Calculated properties

PBEsol gives RhCu2Al2 (space group P3m1, no. 156) a mean atomic volume of 14.2 Å^3/atom. r2SCAN gives Ti2RhPtAl2 (space group P-6m2, no. 187) a mean atomic volume of 14.9 Å^3/atom. r2SCAN+D3(BJ) gives CdI2-type vanadium diiodide (space group P-3m1, no. 164) (+3% uniaxial strain parallel to [1-100]) a mean atomic volume of 32.8 Å^3/atom. HSE06 predicts that SrNiBr6 (space group R-3m, no. 166) (remark: doubtful: it relaxed to a cell whose proportions differ from the given one's by over 8%) has a mean atomic volume of 34.7 Å^3/atom. r2SCAN+rVV10 predicts that NiPS (space group P3m1, no. 156) has a mean atomic volume of 14.5 Å^3/atom. Measurements on NiPS (P213) find a volume of 14.16 Å³/atom (diffraction). LDA predicts that Sn3Ge2C (space group I-4m2, no. 119) (-2% uniaxial strain parallel to [001]) has a mean atomic volume of 23.4 Å^3/atom. MACE-MPA-0 (machine-learned potential) gives chalcopyrite AgGaSe2 (space group I-42d) (at 3 GPa) a mean atomic volume of 24.4 Å^3/atom. Experimentally, AgGaSe2 (I-42d) at ambient pressure has a volume of 24.26 Å³/atom (diffraction). HSE06+D3(BJ) predicts that Zr2Sn3S7Se3 (space group P3m1, no. 156) has a mean atomic volume of 22.3 Å^3/atom. PBEsol predicts that TaNbMo6 (space group P4/mmm, no. 123) (+2% biaxial strain parallel to (100)) has a mean atomic volume of 16.1 Å^3/atom. r2SCAN predicts that ScRhNiCd (space group F-43m) has a mean atomic volume of 15.7 Å^3/atom. r2SCAN+rVV10 predicts that Ba2CaSeO6 (space group Fm-3m) has a mean atomic volume of 13.6 Å^3/atom. LDA gives tetragonal zirconium dioxide (+2% uniaxial strain parallel to [001]) a mean atomic volume of 11.0 Å^3/atom. Experiment gives unstrained ZrO2 (P42/nmc) a volume of 11.16 Å³/atom (diffraction). r2SCAN predicts that GaAl5Sb6 (space group P3m1, no. 156) has a mean atomic volume of 29.4 Å^3/atom. PBEsol gives LiK3S2 (space group P-4m2, no. 115) a mean atomic volume of 28.8 Å^3/atom. HISS+SOC gives Zr2Ru3In (space group P4/mmm, no. 123) a mean atomic volume of 16.8 Å^3/atom. HSE06 predicts that Cs3TaS2Po2 (space group Fmm2, no. 42) has a mean atomic volume of 46.5 Å^3/atom. r2SCAN+rVV10 predicts that Mn3Sn (space group Fm-3m, no. 225) (remark: not the ground state) has a mean atomic volume of 16.0 Å^3/atom. Experimentally, Mn3Sn (P63/mmc) has a volume of 15.77 Å³/atom (diffraction). r2SCAN gives NaBiZr2O6 (space group R3, no. 146) a mean atomic volume of 13.7 Å^3/atom. HSE06 predicts that CuGe2Sb3 (space group Imm2, no. 44) has a mean atomic volume of 27.8 Å^3/atom. LDA gives WInAl2 (space group I4/mmm) a mean atomic volume of 16.2 Å^3/atom. MACE-MPA-0 (machine-learned potential) predicts that BaMgZn2 (space group Fm-3m, no. 225) has a mean atomic volume of 26.8 Å^3/atom. r2SCAN gives AgAlSe2 (silver aluminium selenide) (space group P3m1, no. 156) (+0.75% uniaxial strain parallel to [1-100]) a mean atomic volume of 21.5 Å^3/atom. Measurements on unstrained AgAlSe2 (I-42d) find a volume of 23.83 Å³/atom (diffraction). PBEsol gives Nb5Pd (space group Cmmm) (-1% biaxial strain in the (010) plane) a mean atomic volume of 16.8 Å^3/atom. HSE06 gives SrNi2Si2 (space group I4/mmm, no. 139) (-1.2% biaxial strain parallel to (001)) a mean atomic volume of 16.7 Å^3/atom. optB88-vdW predicts that Ti2CuAg3 (space group P-6m2, no. 187) has a mean atomic volume of 16.2 Å^3/atom. HSE06 predicts that Mg2Sc2Au2AgZn (space group P-4m2, no. 115) has a mean atomic volume of 18.5 Å^3/atom. r2SCAN predicts that Cd3HgS3Se (space group P3m1) has a mean atomic volume of 26.4 Å^3/atom. LDA gives beta-beryllium oxide (-2% uniaxial strain parallel to [110]) a mean atomic volume of 6.9 Å^3/atom. As measured, unstrained BeO (P42/mnm) has a volume of 6.97 Å³/atom (diffraction). LDA predicts that Sc3AlPb (space group Pm-3m, no. 221) has a mean atomic volume of 24.8 Å^3/atom. HSE06 predicts that CdLaZnIn2 (space group I4mm, no. 107) has a mean atomic volume of 24.5 Å^3/atom. PBEsol predicts that ZnInAlS4 (space group I-4, no. 82) (+3% biaxial strain parallel to (100)) has a mean atomic volume of 22.7 Å^3/atom. optB88-vdW gives ZrSn2Se4Te2 (space group P3m1, no. 156) a mean atomic volume of 29.1 Å^3/atom.